DFT results

With BLYP, we obtain for zinc at the boron position in SrB<sub>2</sub>PtO<sub>6</sub> (R-3, #148) (substituted fraction x = 1/8) a calculated width of the largest electronic gap close to EF of 1.793 eV and a calculated energy gap between occupied and unoccupied states of 0.000 eV. With HSEsol, we obtain for a (0001) thin film of Co3Nb (around 14 Å in thickness) a N(E) within ~0.2 eV of EF of 0.236 states/eV per atom, a degree of spin polarisation around EF of -0.54 % and a largest local spin magnetic moment μ_spin of 1.639 μ_B. Calculations on Nb substituting for Zr in K2ZrTaO6 (Fm-3m) (1 in 4) with PBEsol yield a N(E) within ~0.4 eV of EF of 0.413 states/eV per atom. Calculations on a (010) thin film of CuRuO4 (film thickness ca. 9 Å, Miller indices {100} in the underlying tetragonal lattice, N substitution at the outermost O positions) with PBEsol yield a N(E) within ~0.2 eV of EF of 0.335 states/eV per atom. With LDA, we obtain for Au substituting for Zn in Cs3ZnH5 (I4/mcm) (1 in 4) a total spin magnetic moment of the cell of 0.906 μ_B and a largest local spin magnetic moment μ_spin of 0.238 μ_B. Calculations on a neutral Sc vacancy (site 1 of 3) in Sc3InGa2N6 (Amm2) (24-atom cell, from the pure elements) with MACE-MPA-0 (machine-learned potential) yield an E_form of 7.10 eV. Calculations on Ba3La4O9 (R3) with PBEsol yield an effective mass of electrons of 0.56 mₑ. Calculations on S at the I position (SI) in copper(I) tetraiodomercurate(II) (Cu2HgI4) (No. 111) (sublattice concentration 1/16) with r²SCAN+SOC (remark: doubtful: it includes the strain energy of another functional's geometry) yield an energy of substitution of 0.56 eV. With PBEsol, we obtain for the TiZrAs (100) surface (No. 139) (thickness t = 7.5 Å) a WF of 3.77 eV. Calculations on Ge at the Ga position (GeGa) (next to 3 As and 1 P) in Al3Ga3P2As4 (No. 25) (sublattice concentration 1/6) with r2SCAN yield an energy of substitution of 1.81 eV. With PBEsol, we obtain for ZnNb2Hf2 (No. 139) a bulk modulus of 137 GPa. With r²SCAN+SOC, we obtain for the Ti3Nb2C5 (100) surface (No. 12) (thickness t = 13.3 Å) a WF of 3.88 eV. With PBEsol, we obtain for FrSeO2F (No. 11) (remark: doubtful) an effective mass of electrons of 1.33 mₑ. With r2SCAN, we obtain for Ce at the Th position (CeTh) in ThCaRb2Se4 (No. 10) (sublattice concentration 1/4) a calculated width of the largest electronic gap close to EF of 0.940 eV and a calculated energy gap between occupied and unoccupied states of 0.940 eV. Calculations on a 2D slab of HfCu2Se3 (No. 11) (N = 2 layers) with HISS+SOC yield a calculated direct band gap of 1.434 eV and a hole effective mass (harmonic mean over directions) of 0.510 mₑ. Calculations on a (110) thin film of AlCuCoIr (around 8 Å in thickness) with SCAN+rVV10 yield a magnetic moment of 0.44 Bohr magnetons per atom. With HSE06, we obtain for a neutral vacancy on the Au sublattice (VAu) in AuHf3N (No. 221) (supercell size: 40 atoms, reference: pure elements) (remark: doubtful: it includes the strain energy of another functional's geometry) an E_form of 4.51 eV. With HSE06, we obtain for the (111) surface of PdTl2Cl6 (Fm-3m) (11.2 Å film) a ⟨dNN⟩ of 2.546 Å, an extent of the slab's atomic coordinates along the surface normal of 8.440 Å and a shortest interatomic contact of 2.307 Å. Calculations on CuAl2-type In2Ag with MS0 (remark: doubtful) yield a N(E) within ~0.4 eV of EF of 0.348 states/eV per atom. Calculations on the Al4NiCoRu2 (100) surface (No. 139) (thickness t = 6.2 Å) with SevenNet-l3i5 (machine-learned potential) yield a surface energy γ of 1.95 J/m2. Calculations on Cu substituting for Ge in Y2GeO5 (C2/c) (1 in 4) with r2SCAN yield an a-axis lattice constant of 14.92 Å, a lattice parameter b of 6.788 Å, a c of 10.41 Å, an average of the 4 shortest interatomic distances from the doping site of 1.810 Å and a change in cell volume per atom of -1.259 %. Calculations on Co5Hf (No. 216) with PBEsol yield a N(E) within ~0.4 eV of EF of 1.365 states/eV per atom, a degree of spin polarisation around EF of -66.62 % and a largest local spin magnetic moment μ_spin of 1.637 μ_B. Calculations on the Ni4Pd3Co2 (110) surface (No. 12) (thickness t = 10.2 Å) with HSE06 yield a N(E) within ~0.2 eV of EF of 0.240 states/eV per atom, a degree of spin polarisation around EF of -7.44 % and a largest local spin magnetic moment μ_spin of 2.392 μ_B. Calculations on In3Ag2 (No. 12) with HISS yield a N(E) within ~0.2 eV of EF of 0.307 states/eV per atom. Calculations on InAuZr (No. 194) with PBEsol yield a second-order elastic constant C33 of 211.3 GPa, a second-order elastic constant C44 of 27.54 GPa, a Voigt-Reuss-Hill Poisson ratio ν_VRH of 0.366, a polycrystalline longitudinal elastic wave velocity vl of 3.952 km/s, a transverse elastic wave velocity in the polycrystal of 1.815 km/s and a ΘD (elastic) of 224.5 K. With M06-SX, we obtain for Ge at the Si position (GeSi) in beta-lutetium pyrosilicate (sublattice concentration 1/8) a calculated width of the largest electronic gap close to EF of 6.573 eV and a calculated energy gap between occupied and unoccupied states of 6.573 eV. As measured, undoped Lu2Si2O7 (C2/m) has an optical gap of 7.15 eV (10 K, exciton peak in synchrotron VUV luminescence excitation). Calculations on the WTa3C3 (11-20) surface (No. 160) (thickness t = 4.6 Å) with PBEsol yield a WF of 4.10 eV. With HSE06, we obtain for a neutral vacancy on the As sublattice (VAs) (site 1 of 6) in Al3InPAs3 (No. 156) (cell size N_atoms = 48) (remark: doubtful) a calculated energy gap between occupied and unoccupied states of 0.000 eV. Calculations on Sb2SeTe2 (No. 2) with r²SCAN+D3(BJ) (remark: doubtful: the gap is so narrow that the bands may be inverted) yield an effective mass of electrons of 0.12 mₑ. With MACE-MPA-0 (machine-learned potential), we obtain for neutral Ti on the Al site (TiAl) (site 2 of 2) in Al4TaTi3 (No. 12) (supercell size: 32 atoms, reference: pure elements) an E_form of 0.85 eV. Calculations on neutral Ta on the Nb site (TaNb) (site 2 of 2) in WNb2TaS8 (No. 160) (supercell size: 36 atoms, reference: pure elements) with HSE06+D3(BJ) (remark: doubtful: it includes the strain energy of another functional's geometry) yield an E_form of -0.08 eV. With PBEsol, we obtain for HfTa2V3C6 (P4mm) a N(E) within ~0.4 eV of EF of 0.474 states/eV per atom.